Computed values

Formula & Symmetry & Case & Method & Remark & Result & experiment \\
\hline
indium metal(001) slab & Cmce, orthorhombic & 12.6 Å film & GGA-PBE & doubtful: it includes the strain energy of another functional's geometry & surface energy 0.29 J/m2 & In (I4/mmm): mean surface energy = 0.63 J/m² (generally measured just below the melting point) \\
TiTa intermetallic & Cmmm, orthorhombic & - & PET-OMat-S (machine-learned potential) & - & formation energy 0.06 eV/atom & - \\
indium(II) selenide & R3m, rhombohedral & 2D form, 3 layers & HSE & - & calculated band gap 1.52 eV & InSe (rhombohedral gamma, R3m): band gap = 1.34 eV (few layers, 12 nm, photoluminescence) \\
molybdenum(IV) selenide & - & iron-on-molybdenum substitution (FeMo) in a sheet, 25% Fe & HSE & doubtful: the k-points may have missed a band edge, or a crossing of bands & electron affinity 4.98 eV & - \\
In4Se3S & Pm, monoclinic & - & PBE+D3(BJ) & without LO-TO splitting & highest zone-center phonon 269 cm-1 & - \\
Fe6GaBi intermetallic & P-6m2, hexagonal & copper-on-iron substitution (CuFe) (site 1 of 2), 1 in 18 & GGA-PBEsol & - & lattice constant a 5.327 Å; lattice constant c 4.229 Å; mean distance from the doped site to its 12 nearest neighbours 2.644 Å; change in volume per atom 0.463 % & - \\
SbRhS4 & - & sheet & r²SCAN+D3(BJ)-ATM & - & ionization potential 5.93 eV & - \\
SnSeS & P1, triclinic & 2D form, 1 layer & HSE06@PBE & doubtful & ionization potential 6.83 eV & - \\
hexagonal gadolinium(III) oxide(0001) slab & P-3m1, trigonal & 17.3 Å film & DFT-LDA & - & surface energy 1.04 J/m2 & - \\
indium sulfide In4S3 & Pnnm, orthorhombic & - & HSE & doubtful: the step to a band edge, which was taken from another method's bands, may not hold here & calculated band gap 0.84 eV & - \\
hafnium zirconium oxide Hf3ZrO8 & Pmm2, orthorhombic & bismuth-on-hafnium substitution (BiHf) (site 1 of 2), 1 in 6 & GGA-PBEsol & - & lattice constant a 3.602 Å; lattice constant b 7.213 Å; lattice constant c 5.235 Å; mean distance from the doped site to its 4 nearest neighbours 2.190 Å; change in volume per atom 3.129 % & - \\
CdZnSe2 & P3m1 & (11-20) surface, 4.1 Å film & GGA-PBEsol & - & electron affinity 3.59 eV & - \\
In2TeSe & Cm, monoclinic & 2D form, 2 layers & PBE+D3(BJ) & doubtful & electron affinity 4.26 eV & - \\
Cr2Cl3Br3 & R3, rhombohedral & 2D form, 1 layer & rev-vdW-DF2 & - & largest spin moment on one atom 2.875 μB & - \\
FeCo2 intermetallic & P-3m1, trigonal & (0001) surface, 6.1 Å film & GGA-PBEsol & - & work function 5.04 eV & - \\
Ti3NbCN3 & R3m, rhombohedral & bismuth-on-titanium substitution (BiTi) (site 1 of 3), 1 in 12 & GGA-PBEsol & - & density of states within about 0.4 eV of the Fermi level 0.392 states/eV per atom & - \\
hexagonal-diamond germanium(10-10) slab & - & 10.4 Å film, hydrogen-capped & DFT-LDA & - & calculated band gap 0.74 eV & - \\
Si2CGe & P3m1 & (11-20) surface, 5.2 Å film & DFT-LDA & - & work function 5.04 eV & - \\
SrCuO2 & Cmcm & (001) surface, 3.9 Å film & GGA-PBEsol & - & mean distance to the nearest neighbour 1.976 Å; distance between the film's outermost nuclei 2.344 Å; shortest distance between two atoms 1.816 Å & - \\
PtSn4 intermetallic & Ccce, orthorhombic & (001) surface, 9.8 Å film & PET-MAD-S 1.6 (machine-learned potential) & - & surface energy 0.60 J/m2 & - \\
Hg5S3Te2 & Cm, monoclinic & neutral vacant sulfur site (VS) (site 2 of 3), 30-atom cell & rev-vdW-DF2 & - & calculated gap between filled and empty levels 0.019 eV & - \\
Cd6Te2S3Se & Cm, monoclinic & - & GGA-PBEsol & - & mean distance from S to its 4 nearest neighbours 2.554 Å; mean distance from Te to its 4 nearest neighbours 2.782 Å & - \\
cesium potassium rubidium sulfide Cs2KRbS6 & Cm, monoclinic & (010) surface, 11.4 Å film & GGA-PBEsol & - & ionization potential 4.49 eV & - \\
Ni2GeSi(100) slab & P2_1, monoclinic & 9.2 Å film & GGA-PBE & doubtful: it includes the strain energy of another functional's geometry & surface energy 0.56 J/m2 & - \\
Al2PAs & P-4m2 & (100) surface, 13.9 Å film & GGA-PBE & - & calculated band gap 0.90 eV & - \\
zirconium titanium silicide ZrTiSi2 & Pmn2_1, orthorhombic & - & AM05 & doubtful: it includes the strain energy of another functional's geometry & formation energy -0.95 eV/atom & - \\
LiCrO2 & C2/m & neutral O vacancy, 32-atom cell & HSE & - & calculated widest gap near the Fermi level 2.752 eV; calculated gap between filled and empty levels 2.752 eV; net spin moment of the cell 0.000 μB; largest spin moment on one atom 3.192 μB & - \\
antifluorite Mg2Ge & Fm-3m & Ag substituting for Mg, 1 in 32 & DFT-LDA & doubtful: it includes the strain energy of another functional's geometry & substitution energy 0.74 eV & - \\
gamma-GaSe & R3m & neutral Ga vacancy (site 2 of 2), under -1.5% of biaxial strain in the (0001) plane, 28-atom cell, Se-rich & r²SCAN+D3(BJ) & doubtful: it includes the strain energy of another functional's geometry & formation energy 1.37 eV & - \\
RuRh3Ni2 intermetallic & C2/m, monoclinic & - & GGA-PBEsol & - & volume 12.6 Å³/atom & - \\
Fe2CoPd & P4/mmm & (110) surface, 5.7 Å film & revPBE & doubtful: it includes the strain energy of another functional's geometry & surface energy 1.94 J/m2 & - \\
manganese(II) chromite & Fd-3m, cubic & neutral antisite chromium on the manganese sublattice (CrMn), 28-atom cell & GGA-PBE & - & mean outward shift of the defect site's first shell of neighbours -0.017 Å; largest shift of a host atom 0.017 Å & - \\